With r2SCAN+rVV10, we obtain for Ca2CdAs2 (Cmc2_1) a volume per atom of 25.1 Å³ per atom. In the lab, it shows a volume of 25.44 Å³/atom (296 K, diffraction).